{"formula": "MoN", "sg": "P6₃/mmc", "xc": "r²SCAN", "density of states N(E) averaged over approximately E_F ± 0.2 eV [states/eV per atom]": 0.353}
{"formula": "V6AlGe", "sg": "Pm-3", "xc": "HSE06", "density of states N(E) averaged over approximately E_F ± 0.2 eV [states/eV per atom]": 0.714, "spin polarisation near the Fermi level [%]": -49.47, "largest atomic spin magnetic moment [μB]": 0.342}
{"formula": "Ba2AgMg", "sg": "Amm2", "xc": "PBEsol+SOC", "density of states N(E) averaged over approximately E_F ± 0.2 eV [states/eV per atom]": 0.781}
{"formula": "MgAgCu₂", "sg": "I4/mmm", "xc": "HISS+SOC", "density of states N(E) averaged over approximately E_F ± 0.2 eV [states/eV per atom]": 0.233, "mean Fermi velocity ⟨v_F⟩ [10⁵ m/s]": 14.94}
{"formula": "Sr₂Au₃Ge", "sg": "R-3m", "case": "+1.5% biaxial (0001) strain at constant perpendicular cell length", "xc": "PBEsol", "density of states N(E) averaged over approximately E_F ± 0.2 eV [states/eV per atom]": 0.406, "total energy per atom referenced to zero strain [meV per atom]": 5.348, "average in-plane stress (σ_xx + σ_yy)/2 (tensile > 0) [GPa]": 2.410}
{"formula": "TaFeCoSi", "sg": "F-43m", "xc": "LDA", "density of states N(E) averaged over approximately E_F ± 0.2 eV [states/eV per atom]": 0.378, "mean Fermi velocity ⟨v_F⟩ [10⁵ m/s]": 2.246, "spin polarisation near the Fermi level [%]": 47.98, "largest atomic spin magnetic moment [μB]": 1.007}
{"formula": "TaSn", "sg": "P6/mmm", "xc": "PBEsol", "density of states N(E) averaged over approximately E_F ± 0.2 eV [states/eV per atom]": 0.591, "direction-averaged Drude plasma frequency [eV]": 3.396, "intraband plasma energy for polarisation parallel to the basal plane [eV]": 3.852, "bare c-axis plasma frequency ω_p,c [eV]": 2.221, "ρ × λ (directional average) [10⁻¹⁶ Ω m²]": 18.80, "in-plane ρλ product [10⁻¹⁶ Ω m²]": 14.55}
{"formula": "ScInBiO₂", "sg": "I4mm", "case": "-2.4% (001) biaxial strain", "xc": "vdW-DF", "density of states N(E) averaged over approximately E_F ± 0.2 eV [states/eV per atom]": 0.211}
{"formula": "Ta₄SbC₂As", "sg": "P-6m2", "xc": "LDA", "density of states N(E) averaged over approximately E_F ± 0.2 eV [states/eV per atom]": 0.382}
{"formula": "GeSe2", "sg": "I4/mcm", "case": "on the lattice of PbSe2", "xc": "LDA", "density of states N(E) averaged over approximately E_F ± 0.2 eV [states/eV per atom]": 0.137}
{"formula": "NbMoRhAl", "sg": "P4mm", "xc": "LDA", "density of states N(E) averaged over approximately E_F ± 0.2 eV [states/eV per atom]": 0.851, "mean Fermi velocity ⟨v_F⟩ [10⁵ m/s]": 2.906}
{"formula": "RuNbCN", "sg": "Amm2", "case": "at the lattice parameters of RuMoCN", "xc": "PBEsol", "remark": "doubtful: the average over energy may be far from the value at the Fermi level itself, and can even change the other way", "density of states N(E) averaged over approximately E_F ± 0.2 eV [states/eV per atom]": 0.467}
{"formula": "Hf₂NbSb", "sg": "P4/mmm", "xc": "rVV10", "density of states N(E) averaged over approximately E_F ± 0.2 eV [states/eV per atom]": 0.644, "mean Fermi velocity ⟨v_F⟩ [10⁵ m/s]": 4.289}
{"formula": "L11 PtAg", "xc": "HSE06", "density of states N(E) averaged over approximately E_F ± 0.2 eV [states/eV per atom]": 0.315, "mean Fermi velocity ⟨v_F⟩ [10⁵ m/s]": 10.84}
{"formula": "Sr₂CdSi", "sg": "Amm2", "case": "at the lattice parameters of Sr₂InSi", "xc": "MS2", "density of states N(E) averaged over approximately E_F ± 0.2 eV [states/eV per atom]": 0.690, "mean Fermi velocity ⟨v_F⟩ [10⁵ m/s]": 2.440}
{"formula": "IrPdO4", "sg": "Cmmm", "xc": "r²SCAN", "density of states N(E) averaged over approximately E_F ± 0.2 eV [states/eV per atom]": 0.313, "spin polarisation near the Fermi level [%]": 3.01, "largest atomic spin magnetic moment [μB]": 0.500}
{"formula": "TiRu2", "sg": "P-6m2", "xc": "WC", "density of states N(E) averaged over approximately E_F ± 0.2 eV [states/eV per atom]": 1.204}
{"formula": "BaPdN", "sg": "P4₂/mmc", "xc": "r²SCAN", "density of states N(E) averaged over approximately E_F ± 0.2 eV [states/eV per atom]": 0.420}
{"formula": "TiV₄W", "sg": "F-43m", "case": "+2% (001) biaxial strain", "xc": "LDA", "density of states N(E) averaged over approximately E_F ± 0.2 eV [states/eV per atom]": 1.398, "total energy per atom referenced to zero strain [meV per atom]": 7.623, "average in-plane stress (σ_xx + σ_yy)/2 (tensile > 0) [GPa]": 4.545}
{"formula": "Co2FeSi", "sg": "Fm-3m", "case": "+2.25% biaxial strain in the (001) plane", "xc": "WC", "density of states N(E) averaged over approximately E_F ± 0.2 eV [states/eV per atom]": 1.149, "mean Fermi velocity ⟨v_F⟩ [10⁵ m/s]": 2.162, "spin polarisation near the Fermi level [%]": -66.59, "largest atomic spin magnetic moment [μB]": 2.747, "experiment": "unstrained Co2FeSi (L2_1 full Heusler, Fm-3m): ordered moment = 2.6 μB (for Fe, 300 K, XMCD at L2)"}
{"formula": "Tl₃InP₂Bi₂", "sg": "C2", "xc": "PBEsol", "density of states N(E) averaged over approximately E_F ± 0.2 eV [states/eV per atom]": 0.099}
{"formula": "TaMoGa", "sg": "I4mm", "xc": "vdW-DF3-opt2", "density of states N(E) averaged over approximately E_F ± 0.2 eV [states/eV per atom]": 0.364, "mean Fermi velocity ⟨v_F⟩ [10⁵ m/s]": 3.642}
{"formula": "MoPd3", "sg": "R-3m", "xc": "PBEsol", "density of states N(E) averaged over approximately E_F ± 0.2 eV [states/eV per atom]": 0.999, "mean Fermi velocity ⟨v_F⟩ [10⁵ m/s]": 4.019}
{"formula": "HfTaGaC", "sg": "P-3m1", "xc": "PBEsol", "density of states N(E) averaged over approximately E_F ± 0.2 eV [states/eV per atom]": 0.283, "modulus of rigidity (Hill average) [GPa]": 120.4, "modulus of elasticity (Hill average) [GPa]": 294.6, "elastic constant C11 [GPa]": 338.6, "elastic constant C12 [GPa]": 92.49, "elastic constant C13 [GPa]": 109.8}